Simulation summary

crystal & symmetry & case & method & remark & result & experiment \\
\hline
Ba$_{5}$V$_{2}$Cr$_{3}$O$_{14}$ & P3m1, trigonal & - & PBE+U & - & unit cell dimension a 5.819 Å; lattice constant c 12.20 Å & - \\
SnGeSiS$_{6}$ & Cc, monoclinic & - & PBE & - & directionally averaged hole effective mass (harmonic mean) 1.360 mₑ & - \\
Ti$_{3}$VS$_{5}$Se$_{3}$ & P3m1, trigonal & on the lattice of Mo3VS5Se3 & optB86b-vdW & - & net spin moment 0.06 μ_B/atom & - \\
HfMn & P-6m2, hexagonal & - & PBE & not the ground state & polycrystalline longitudinal sound velocity 3.549 km s⁻¹; S-wave velocity of the polycrystalline material 1.668 km s⁻¹; θ$_{D}$^el 212.3 K & - \\
WNbSe2Te2 & P-6m2 & - & PBE+D3(BJ) & - & E$_{f}$ -0.43 eV per atom & - \\
ferrous orthosilicate & I-42m, tetragonal & on the lattice of Cu2SiO4 & LDA & - & density of states within about 0.2 eV of the Fermi energy 0.861 states/eV per atom; near-E$_{F}$ spin polarization -46.21 %; highest spin magnetic moment among all atomic sites 3.134 μ_B & unstrained Fe2SiO4 (Pnma): ordered moment = 4.4 μB (single crystal, for Fe, single-crystal neutron diffraction) \\
Al$_{3}$FeCo$_{2}$Ni$_{2}$ & I4mm, tetragonal & - & PBEsol & - & net spin moment 0.62 μ_B/atom & - \\
TaWS$_{2}$Se$_{2}$ & P3m1, trigonal & -1.5% biaxial strain in the (0001) plane & r2SCAN+rVV10 & - & out-of-plane strain ε$_{⊥}$ for the (0001) orientation 0.552 % & - \\